- orthorhombic CdMg₂Sc₆Zn₃ (Cmmm, No. 65): PET-MAD-S 1.6 (machine-learned potential) formation energy from the elements -0.29 eV/atom
- monoclinic Ag₂HgSe₂SiTe₂ (Pc, No. 7): PBEsol formation energy from the elements -0.15 eV/atom
- orthorhombic HgMg₃Te₄ (Amm2, No. 38), +2% [001] uniaxial strain: LDA mean atomic volume 33.4 A^3/atom
- NbN (I41md), +2.4% biaxial strain in the (001) plane: CHGNet 0.3.0+D3(BJ) (machine-learned potential) energy relative to the unstrained structure 14.60 meV/atom, avg. in-plane stress (+ = tension) 9.835 GPa
- tetragonal IrPt₂Ti (P4/mmm, No. 123): HSE12s calculated electronic band gap 0.00 eV
- tetragonal AlLuOY₂ (P4/mmm, No. 123), at 5 gigapascals: MACE-MPA-0 (machine-learned potential) (remark: without LO-TO splitting) top zone-centre optical mode 406 cm-1
- trigonal Sb₂TeY₃ (P3̄m1, No. 164): PBEsol electron-phonon resistivity at 300 K 21.4 μΩ cm
- B2 calcium telluride: PBE0 calculated electronic band gap 1.06 eV; vs expt.: CaTe (Fm-3m): optical gap = 4.1 eV
- orthorhombic BeCd₂O₃ (Imm2, No. 44), -1.6% biaxial strain parallel to (001): PBEsol (remark: without LO-TO splitting) top zone-centre optical mode 754 cm-1
- trigonal H₆IrNaSr (P3m1, No. 156): PET-MAD-S 1.6 (machine-learned potential) (remark: without LO-TO splitting) top zone-centre optical mode 2044 cm-1
- tetragonal Fe₈Pd (I4/mmm, No. 139): PET-OMat-S (machine-learned potential) elastic stiffness constant C44 95.91 GPa, Poisson's ratio (Voigt–Reuss–Hill average) 0.307, polycrystalline longitudinal sound velocity 5.381 km s⁻¹, transverse sound velocity vt of the polycrystalline aggregate 2.841 km s⁻¹, elastic Debye temperature θD 411.2 K
- Sr2MgPbTe4 (P2/m): r2SCAN ρ 5.553 g/cm³, mean nearest-neighbor separation 3.178 angstrom, lattice constant a 7.947 angstrom, lattice constant b 4.587 angstrom, unit cell dimension c 7.975 angstrom, conventional unit-cell parameter β 109.4 °
- CoSn2 (Fm-3m), +0.5% biaxial strain in the (001) plane: r2SCAN average DOS within approximately ±0.2 eV of the Fermi level 0.563 states/eV per atom, mean carrier speed at the Fermi energy 5.848 10⁵ m/s, energy relative to the unstrained structure 0.576 meV/atom, avg. in-plane stress (+ = tension) 0.955 GPa
- cubic NPtTa₃ (Pm3̄m, No. 221), cell parameters taken from V₃PtN: PBEsol softest optical mode frequency at q = 0 (negative if unstable) 159.6 cm-1
- orthorhombic AlGa₂N₄Sc (Cmmm, No. 65), +3% biaxial (010) strain at constant perpendicular cell length: PET-MAD-S 1.6 (machine-learned potential) softest optical mode frequency at q = 0 (negative if unstable) 107.0 cm-1
- Pb4CdSTe4 (R-3m), +1.6% biaxial strain in the (0001) plane: PET-OMAD-S (machine-learned potential) softest optical mode frequency at q = 0 (negative if unstable) 30.39 cm-1
- monoclinic Si₂TiW (P2₁/m, No. 11): PET-OMat-S (machine-learned potential) (remark: without LO-TO splitting) top zone-centre optical mode 433 cm-1
- hexagonal Cu₂Mg₃Sc₃ (P6̄2m, No. 189): PBEsol mean atomic volume 19.6 A^3/atom
- tetragonal Al₄As₂PSb (I4̄, No. 82): HSE06 formation energy from the elements -0.54 eV/atom
- tetragonal Al₃HfIr₄ (P4/mmm, No. 123): r2SCAN formation energy from the elements -1.03 eV/atom
- trigonal Cu₂KNaTe₂ (P3̄m1, No. 164): PBEsol softest optical mode frequency at q = 0 (negative if unstable) 35.67 cm-1
- tetragonal In₂Mg₃Zn (P4/mmm, No. 123): WC+SOC average DOS within approximately ±0.2 eV of the Fermi level 0.397 states/eV per atom
- rhombohedral CLiTi₂ (R3m, No. 160): PET-OMat-S (machine-learned potential) bulk modulus K 62 GPa
- tetragonal HfMn₂Nb (P4/mmm, No. 123): PET-OMat-S (machine-learned potential) (remark: without LO-TO splitting) top zone-centre optical mode 256 cm-1